Calculated properties

Task: estimate the DFT-PBEsol result for B3 BeTe (at 1.5 GPa).
Answer: mean lattice thermal conductivity at 300 K 93.34 W/(m K) and mean lattice thermal conductivity at 300 K with a single isotope of each element 186.8 W/(m K)

Q: What does DFT-PBEsol give for Cu3InGa2O6 (C2/m) (remark: doubtful)?
A: The mean electronic relative permittivity is 5.768 and the long-wavelength refractive index (mean over directions) is 2.402.

Q: What does DFT (LDA) give for Ta2WRu (P4/mmm) (remark: without LO-TO splitting)?
A: The top optical phonon is 214 cm⁻¹.

Q: What does PET-MAD-S 1.6 (machine-learned potential) give for RuMg (P-6m2)?
A: The volume is 15.0 Å³ per atom.

Q: What does DFT-PBE give for rock-salt ZnO (Fm-3m) (remark: without LO-TO splitting)?
A: The top optical phonon is 210 cm⁻¹.
Measurements on ZnO (P63mc) find a highest zone-centre phonon of 552 cm⁻¹ (the silent B1 mode, at 10 K, by inelastic neutron scattering, on a single crystal).

Task: estimate the vdW-DF-cx result for HfPtSi (F-43m) (-1.5% equibiaxial strain in (111)).
Answer: volume 18.3 Å³ per atom
In experiments on unstrained HfPtSi (Pnma), the volume is 15.91 Å³/atom (diffraction).

Q: What does HSE06@PBE give for rock-salt SrSe?
A: The computed band gap is 3.09 eV.
In the lab, it shows a band gap of 3.81 eV (NaCl type, single crystal, 2 K, indirect, X conduction band to Gamma valence band).

Task: estimate the DFT-PBEsol result for AlIn (P4/mmm) (remark: doubtful: the cell and its end members may not have kept one structure).
Answer: energy of mixing from Al and In in the Fm-3m structure 152.4 meV/atom

Q: What does PBE+SOC give for body-centered cubic Rb (+1.6% biaxial strain in (001), no Poisson relaxation)?
A: The density of states within about 0.2 eV of the Fermi level is 0.750 states/eV per atom, the mean Fermi velocity is 8.300 10⁵ m/s, the Drude plasma energy (mean over directions) is 4.335 eV, the Drude plasma energy (in the basal plane) is 4.336 eV, the Drude plasma energy (along c) is 4.333 eV and the resistivity times mean free path, ρλ (mean over directions) is 22.85 10⁻¹⁶ Ω m².
As measured, unstrained Rb (Im-3m) has a plasma energy of 3.65 eV (from optical plasma edge, core polarisation neglected).

Q: What does DFT-r2SCAN give for cristobalite-type BAsO4 (at 3 GPa) (remark: doubtful)?
A: The hole mass (harmonic mean over directions) is 2.193 m_e.

Task: estimate the RPBE result for BaAu2 (P6/mmm).
Answer: density of states within about 0.2 eV of the Fermi level 0.307 states/eV per atom and mean Fermi velocity 7.097 10⁵ m/s

Task: estimate the GW (G0W0@LDA) result for wurtzite MgSe (P63mc).
Answer: computed band gap 3.81 eV
As measured, MgSe (zinc blende, F-43m) has a band gap of 4.05 eV (300 K).

Q: What does DFT-PBEsol give for ordered AlP0.5Sb0.5 (R-3m)?
A: The resistivity at 300 K is 18.5 μΩ cm.

Q: What does DFT-r2SCAN give for fluorite-type HgF2 (ε_[111] = -1.6%, uniaxial)?
A: The energy relative to the unstrained cell is 0.410 meV/atom and the uniaxial stress, positive in tension is -0.568 GPa.

Q: What does GW (G0W0@PBEsol) give for rock-salt NaF?
A: The computed smallest direct gap is 10.65 eV.
Experiment gives it a band gap of 11.5 eV (approximate).

Task: estimate the SevenNet-l3i5+D3(BJ) (machine-learned potential) result for ZnSiN2 (R3m) (-0.75% equibiaxial strain in (0001)).
Answer: volume 10.4 Å³ per atom